First-principles data

| crystal | space group | functional | remark | ΔHf [eV per atom] | experiment |
|---|---|---|---|---|---|
| orthorhombic In1 La1 | Cmcm | PBEsol | - | -0.47 | - |
| monoclinic Bi2 O1 Se2 | C2/m | HSE06+D3(BJ) | - | -0.65 | - |
| TiPd6In | P4/mmm | PBEsol | - | -0.60 | - |
| rhombohedral As2 Ga7 Sb5 | R3m | r²SCAN | - | -0.27 | - |
| Y4HfZrZn6 | C2/m | optB86b-vdW | doubtful: it includes the strain energy of another functional's geometry | -0.29 | - |
| trigonal Cd2 Rh3 Sb1 | P-3m1 | r2SCAN+D3(BJ)-ATM+SOC | - | -0.31 | - |
| monoclinic Ba1 Nb1 O6 Ta1 | Cm | r²SCAN | - | -3.15 | - |
| tetragonal Ta1 Ti1 | P4/mmm | r²SCAN | - | 0.14 | - |
| beta-strontium disilicide | - | HSE06 | doubtful: it includes the strain energy of another functional's geometry | -0.34 | formation enthalpy -120.9 kJ/mol (298 K, Knudsen effusion mass spectrometry and weight loss) |
| MgCuAgHfTe4 | I-4 | r²SCAN | - | -0.55 | - |
| orthorhombic Au1 Rh1 V1 W1 | Pmmm | PBEsol | - | -0.04 | - |
| orthorhombic Nb1 Pd1 | Pmma | HSE06 | - | -0.33 | - |
| Sr2CaO2ClBr | I4mm | MS1 | - | -2.66 | - |
| rhombohedral Al1 P1 Se1 Zn1 | R3m | HSE06 | - | -0.79 | - |
| tetragonal Ag2 Sr1 Te2 | I4/mmm | WC | doubtful: it includes the strain energy of another functional's geometry | -0.65 | - |
| orthorhombic ordered Sn0.4Si0.2Ge0.4 | Imm2 | HSE06 | - | 0.10 | - |
| tetragonal La1 Na1 O1 Te1 | P4/nmm | PBEsol | - | -2.16 | - |
| monoclinic Ba2 Pb1 S3 Sr1 Te1 | Pm | PBEsol | - | -1.65 | - |
| rhombohedral barium hexafluoroiridate(IV) | R-3m | revTPSS | doubtful: it includes the strain energy of another functional's geometry | -2.38 | - |
| Cr2Sn | I4/mmm | LDA | - | 0.32 | - |
| tetragonal Ba1 Cu1 Zr1 | P4/nmm | HSE06 | - | 0.20 | - |
| monoclinic As1 Bi1 P1 Sb1 Sc4 | P2/m | PET-MAD-S 1.6 (machine-learned potential) | - | -1.21 | - |
| orthorhombic Al1 Ni4 Sc1 | Cmmm | optB86b-vdW | - | -0.50 | - |
| orthorhombic Ag2 Cd1 Se4 Si1 | Pmn2_1 | r²SCAN | - | -0.45 | - |